Computed values

1. In₄Sn₅ [I4/mmm], neutral Sn-site vacancy (next to 6 In and 6 Sn), 27-site supercell: HISS N(E) within ~0.4 eV of E_F 0.420 states/eV per atom
2. Co6Ni7Cu [P3m1], Ag substituting for Ni (site 6 of 7), 4.76% Ag: PBEsol N(E) within ~0.4 eV of E_F 1.129 states/eV per atom, spin polarisation of the electronic states near the Fermi level -62.70 %, net μ_spin per cell 41.33 Bohr magnetons, highest spin moment of any atom 1.732 Bohr magnetons
3. Ga2SSe2 [I41md], neutral Se vacancy, 30-atom cell, from the pure elements: r2SCAN+D4+SOC (remark: doubtful: it includes the strain energy of another functional's geometry) formation energy E_f 2.39 eV
4. BaAl2O4 [P6322], As substituting for O (5-fold site), 3.12% As: HSE06 calculated widest band gap in the vicinity of the Fermi level 2.456 eV, calculated highest occupied to lowest unoccupied eigenvalue gap 1.653 eV, net μ_spin per cell 1 Bohr magnetons, highest spin moment of any atom 0.438 Bohr magnetons; vs measured: BaAl2O4 (P63): optical gap 6.5 eV (roughly, at 10 K, by ultraviolet excitation spectroscopy, on a powder)
5. Sc₂SbTe [R3m], (112̄0) surface, 8.1 Å thin film: r2SCAN calculated energy band gap 0.00 eV
6. CdZnO₂ [I4̄2d], neutral interstitial O, 32-atom cell, μ_i = μ_i(pure element): HSE06 (remark: doubtful: it includes the strain energy of another functional's geometry) formation energy E_f 1.81 eV
7. InGaF6 [P-31c], neutral In-on-Ga antisite, 48-atom cell: r2SCAN mean outward relaxation of the nearest neighbours around the defect 0.171 Å, max. displacement of host atoms 0.180 Å
8. AuCu [Pm-3m]: r2SCAN volume 14.5 A^3/atom; vs measured: AuCu (P4/mmm): volume 14.39 Å³/atom (diffraction)
9. H₄MnO₂Cl₂ [C2/m], neutral H-site vacancy, 36-site supercell: PBEsol (remark: not the ground state; doubtful) calculated widest band gap in the vicinity of the Fermi level 0.496 eV
10. TiRhCoZn [F4̄3m]: PBEsol volume 12.7 A^3/atom
11. In₂MnHfTiS₆ [C2]: r2SCAN mean bond length at the Hf site for 6-fold coordination 2.534 Å, mean bond length at the Ti site for 6-fold coordination 2.460 Å
12. MnFe₂Al [Fm3̄m], Ti at the Mn position, 1-in-8 replacement: PBEsol (remark: not the ground state) N(E) within ~0.4 eV of E_F 0.993 states/eV per atom, spin polarisation of the electronic states near the Fermi level 58.34 %, net μ_spin per cell 13.48 Bohr magnetons, highest spin moment of any atom 2.174 Bohr magnetons
13. Ca10LiIn [P-1]: PET-OMat-S (machine-learned potential) formation energy per atom -0.06 eV atom⁻¹
14. ScZr₈, film with its surfaces parallel to the (001) planes, ≈9 Å thick, Sc → Lu substitution at the outermost Sc sites: PBEsol nearest-neighbor distance averaged over all atoms 3.003 Å, out-of-plane distance between the outermost atoms 7.086 Å, d_NN between a substituted site and the rest of the film 3.201 Å
15. MgSc₂Co [P4/mmm], (110) surface, 4.4 Å thin film: PBEsol calculated energy band gap 0.00 eV
16. CrPd₁₄Te [P4/mmm], neutral Pd-site vacancy (site 2 of 5), 32-atom cell, μ_i = μ_i(pure element): rMS-RPBEl (remark: doubtful: it includes the strain energy of another functional's geometry) formation energy E_f 1.32 eV
17. LaRhC₂ [P4₁], neutral Rh-site vacancy, 32-atom cell, μ_i = μ_i(pure element): PBEsol formation energy E_f 2.30 eV
18. Sc4As3Se [Pm-3m], Br substituting for Se, 1 in 4: r2SCAN substitution energy 1.32 eV
19. HfTiTe4 [P2/m], Lu substituting for Hf, 1 in 4: HSE06+D3(BJ) N(E) within ~0.4 eV of E_F 0.181 states/eV per atom
20. Mg₄Zn₃O₇ [R3m], N at the O position (site 5 of 7), dopant: N, 14.3%: PBEsol (remark: doubtful) net μ_spin per cell 0.234 Bohr magnetons, highest spin moment of any atom 0.149 Bohr magnetons
21. Hf₂Zr₂SnS₁₀ [C2/m]: r2SCAN conduction-band effective mass 0.63 mₑ
22. Ba₈Pt₃Pd₂ [C2/m], (110) surface, 7.6 Å thin film: HSE06 (remark: doubtful: the differences between the cells may be largely numerical noise or rounding) E_vac − E_F 2.25 eV
23. NiZrP₂ [P4/nmm]: r2SCAN volume 14.5 A^3/atom
24. NaLaRuH6 [F-43m], neutral H interstitial, 72-atom cell: PBEsol calculated widest band gap in the vicinity of the Fermi level 2.085 eV, calculated highest occupied to lowest unoccupied eigenvalue gap 0.000 eV